First-principles data

With HSE03+SOC, we obtain for orthorhombic SrZrN2 (space group Imma) a theoretical band-gap energy of 0.00 eV. With AM05, we obtain for AlIn2GaTeSeS2 (space group Pm) a theoretical band-gap energy of 1.02 eV. Calculations on a (11-20)-oriented surface of rhombohedral Ti2GaC (space group R-3m) (d_slab = 9.1 Å) with HSE yield a theoretical band-gap energy of 0.00 eV. With r2SCANh, we obtain for ceria (CeO2) a theoretical band-gap energy of 3.06 eV. As measured, CeO2 (Fm-3m) has a band gap of 3.19 eV. Calculations on a (010)-oriented surface of monoclinic Na2TlAs (space group P21/m) (d_slab = 6.8 Å) with GGA-PBEsol yield a theoretical band-gap energy of 0.66 eV. With HSE, we obtain for a (110)-oriented surface of tetragonal Y2NiIn (space group P4/mmm) (d_slab = 9.6 Å) a theoretical band-gap energy of 0.00 eV. With HISS, we obtain for orthorhombic Pb3S2Se (space group Immm) a theoretical band-gap energy of 0.97 eV. With HISS, we obtain for La2Mn2CGe2 (space group C2/m) a theoretical band-gap energy of 0.00 eV. With HSE06+D3(BJ), we obtain for rhombohedral SnTe2 (space group R-3m) a theoretical band-gap energy of 0.00 eV. Calculations on the (001) surface of Ti5NbRu6 (space group Immm) (19.5 Å film) with HSE yield a theoretical band-gap energy of 0.00 eV. With HSE03, we obtain for a (10-10)-oriented surface of hexagonal La3AgAl3Ge2 (space group P-62m) (d_slab = 12.6 Å) a theoretical band-gap energy of 0.00 eV. Calculations on a (10-10)-oriented surface of rhombohedral Ti2Ni3Cu3 (space group R32) (d_slab = 5.9 Å) with HSE yield a theoretical band-gap energy of 0.00 eV. Calculations on monoclinic Ir2Ni8Zn (space group C2/m) with r²SCAN yield a theoretical band-gap energy of 0.00 eV. With HSE, we obtain for orthorhombic TaRh (space group Pmma) a theoretical band-gap energy of 0.00 eV. Experiment gives TaRh (phase not stated) a band gap of 0 eV (a metal, no gap). Calculations on a (11-20)-oriented surface of trigonal BaTaRhO6 (space group P312) (d_slab = 7.9 Å) with LDA (remark: doubtful: the gap is so narrow that the bands may be crossed or inverted) yield a theoretical band-gap energy of 0.12 eV. With HSE, we obtain for Ba3Au2Ge4 (space group C2/m) a theoretical band-gap energy of 0.00 eV. Calculations on orthorhombic YWN3 (space group Ama2) with HSE yield a theoretical band-gap energy of 2.51 eV. Calculations on U2Ni2Sn (space group P4/mbm) with HISS yield a theoretical band-gap energy of 0.00 eV. Measurements on it find a band gap of 0 eV (a metal, no gap). With HISS, we obtain for a (100)-oriented film of SrLa4Pt4 (about 10 Å thick, orientation given in the ordered crystal's axes, with yttrium in place of the outermost lanthanum) a theoretical band-gap energy of 0.00 eV. With TM, we obtain for a (0001)-oriented surface of cubic Au (space group Fm-3m) (d_slab = 9.8 Å) a theoretical band-gap energy of 0.00 eV. As measured, bulk Au (Fm-3m) has a band gap of 0 eV (a metal, no gap). With HISS+SOC, we obtain for a (110)-oriented surface of post-perovskite MgGeO3 (space group Cmcm) (d_slab = 8.1 Å) a theoretical band-gap energy of 4.68 eV. Experiment gives bulk MgGeO3 (Pbca) an optical gap of 5.68 eV (polycrystal, 295 K, diffuse reflectance). With HSE, we obtain for a (100)-oriented surface of tetragonal SrMgAg (space group P4/nmm) (d_slab = 4.5 Å) a theoretical band-gap energy of 0.00 eV. With HSEsol, we obtain for a (110)-oriented surface of tetragonal ReGaSi (space group P4/nmm) (d_slab = 6.7 Å) a theoretical band-gap energy of 0.00 eV. Calculations on a (100)-oriented surface of tetragonal CsAlTe2 (space group I4/mcm) (d_slab = 13.4 Å) with GGA-PBEsol yield a theoretical band-gap energy of 2.14 eV.